Simulation summary

W3FeB3 (Cmcm); DFT-r2SCAN; highest magnetic moment on any atom 1.58 Bohr magnetons; net magnetization 0.25 T; modulus of the electron spin polarization P(E_F) 18 %; energy change from FM to the most stable non-FM ordering 28 meV per magnetic atom
AlB2-type CrB2 (P6/mmm); DFT-r2SCAN; highest magnetic moment on any atom 1.91 Bohr magnetons; net magnetization 0.00 T; modulus of the electron spin polarization P(E_F) 0.00 %; energy change from FM to the most stable non-FM ordering -28 meV per magnetic atom; vs observed: ordered moment 0.5 μB (hexagonal C32 (AlB2-type), single crystal, for Cr, neutron scattering)
PuV4O12 (Pbcn); DFT-r2SCAN (remark: the magnetic order is undecided); highest magnetic moment on any atom 3.59 Bohr magnetons; net magnetization 0.16 T; energy change from FM to the most stable non-FM ordering 0.0 meV per magnetic atom
CoMn2N3 (P-3m1); DFT-r2SCAN (remark: the magnetic order is undecided); highest magnetic moment on any atom 3.19 Bohr magnetons; net magnetization 0.00 T; modulus of the electron spin polarization P(E_F) 0.00 %
MnCuSn4 (P4/mcc); DFT-r2SCAN; highest magnetic moment on any atom 3.50 Bohr magnetons; net magnetization 0.00 T; modulus of the electron spin polarization P(E_F) 0.00 %; energy change from FM to the most stable non-FM ordering -62 meV per magnetic atom
Pb3BiNiNb3O13 (Pc); DFT-r2SCAN; highest magnetic moment on any atom 1.64 Bohr magnetons; net magnetization 0.00 T; energy change from FM to the most stable non-FM ordering -4 meV per magnetic atom
DyCuO3 (Pnma); r²SCAN+U (remark: 4f moments left out); highest magnetic moment on any atom 0.85 Bohr magnetons; net magnetization 0.00 T
Ni3SiO6 (R3); r²SCAN+U; highest magnetic moment on any atom 1.66 Bohr magnetons; net magnetization 0.52 T; energy change from FM to the most stable non-FM ordering 2 meV per magnetic atom
CaCu6O8 (Fm-3m); DFT-r2SCAN (remark: the magnetic order is undecided); highest magnetic moment on any atom 0.46 Bohr magnetons; net magnetization 0.12 T; modulus of the electron spin polarization P(E_F) 42 %; energy change from FM to the most stable non-FM ordering -10 meV per magnetic atom
LiCrO2 (Pnma); DFT-r2SCAN; highest magnetic moment on any atom 2.37 Bohr magnetons; net magnetization 0.00 T; energy change from FM to the most stable non-FM ordering -54 meV per magnetic atom; vs observed: LiCrO2 (R-3m): ordered moment 2.68 μB (for Cr, neutron diffraction)
MnFePt2 (Pmmm); DFT-r2SCAN; highest magnetic moment on any atom 3.97 Bohr magnetons; net magnetization 0.00 T; modulus of the electron spin polarization P(E_F) 0.00 %; energy change from FM to the most stable non-FM ordering -133 meV per magnetic atom
Ni5Pd3O12 (R3); r²SCAN+U (remark: the magnetic order is undecided); highest magnetic moment on any atom 1.66 Bohr magnetons; net magnetization 0.00 T; energy change from FM to the most stable non-FM ordering -3 meV per magnetic atom